Simulation summary

Calculations on PtIrTa5Nb (space group Pmm2, no. 25) with PBE yield an electronic DOS in a window of about ±0.2 eV centered on the Fermi energy of 0.731 states/eV per atom.

Calculations on Sn3ScSi4 (space group Pm-3m, no. 221) with r2SCAN+rVV10 yield an electronic DOS in a window of about ±0.2 eV centered on the Fermi energy of 0.583 states/eV per atom.

With WC, we obtain for Pb5C4Ge (space group Imm2) an electronic DOS in a window of about ±0.2 eV centered on the Fermi energy of 0.108 states/eV per atom.

With LDA, we obtain for In2Ga3Sb5 (space group R3m) (remark: doubtful) an electronic DOS in a window of about ±0.2 eV centered on the Fermi energy of 0.032 states/eV per atom.

With WC, we obtain for Zn2La (space group P6/mmm, no. 191) (+2.25% shear strain between [1-100] and [0001]) an electronic DOS in a window of about ±0.2 eV centered on the Fermi energy of 0.823 states/eV per atom and an avg. Fermi velocity v_F of 4.026 10⁵ m/s.

With r²SCAN, we obtain for SnEuNP (space group P3m1, no. 156) an electronic DOS in a window of about ±0.2 eV centered on the Fermi energy of 0.799 states/eV per atom, an avg. Fermi velocity v_F of 1.731 10⁵ m/s and a largest single-site spin moment (m_max) of 6.320 Bohr magnetons.

Calculations on L12-ordered PtFe3 with PBEsol yield an electronic DOS in a window of about ±0.2 eV centered on the Fermi energy of 1.123 states/eV per atom, an avg. Fermi velocity v_F of 2.907 10⁵ m/s, a spin polarization near E_F of -58.55 % and a largest single-site spin moment (m_max) of 2.736 Bohr magnetons. Experiment gives it an ordered moment of 2.7 μB (for Fe).

Calculations on WMg (space group Cmmm, no. 65) (-1% biaxial strain in the (010) plane) with WC yield an electronic DOS in a window of about ±0.2 eV centered on the Fermi energy of 0.537 states/eV per atom.

With MS2, we obtain for Nb2HfN3 (space group P-3m1, no. 164) an electronic DOS in a window of about ±0.2 eV centered on the Fermi energy of 0.416 states/eV per atom.

With PBE, we obtain for ordered TiTa0.5Nb0.5W2 (space group P2/m, no. 10) (+1.5% uniaxial strain along [100]) an electronic DOS in a window of about ±0.2 eV centered on the Fermi energy of 1.123 states/eV per atom.

Calculations on brucite-type H2CoO2 (-1% biaxial strain in the (0001) plane) with r²SCAN (remark: doubtful: the average over energy may be far from the value at the Fermi level itself, and can even change the other way) yield an electronic DOS in a window of about ±0.2 eV centered on the Fermi energy of 0.989 states/eV per atom.

Calculations on ZrTaCN (space group R3m, no. 160) (on the lattice of TaNbCN) with rSCAN yield an electronic DOS in a window of about ±0.2 eV centered on the Fermi energy of 0.268 states/eV per atom and an avg. Fermi velocity v_F of 8.329 10⁵ m/s.

With PBEsol, we obtain for CoRuAl (space group F-43m) an electronic DOS in a window of about ±0.2 eV centered on the Fermi energy of 0.680 states/eV per atom, a spin polarization near E_F of -1.40 % and a largest single-site spin moment (m_max) of 1.530 Bohr magnetons.

With LAK, we obtain for layered perovskite MoSr2O4 (space group I4/mmm, no. 139) (at 4 GPa) an electronic DOS in a window of about ±0.2 eV centered on the Fermi energy of 0.315 states/eV per atom.

With PBEsol, we obtain for In4BP3Sb2 (space group R3m, no. 160) an electronic DOS in a window of about ±0.2 eV centered on the Fermi energy of 0.162 states/eV per atom.

Calculations on Pd2InAs (space group Pmn21) with LDA yield an electronic DOS in a window of about ±0.2 eV centered on the Fermi energy of 0.294 states/eV per atom.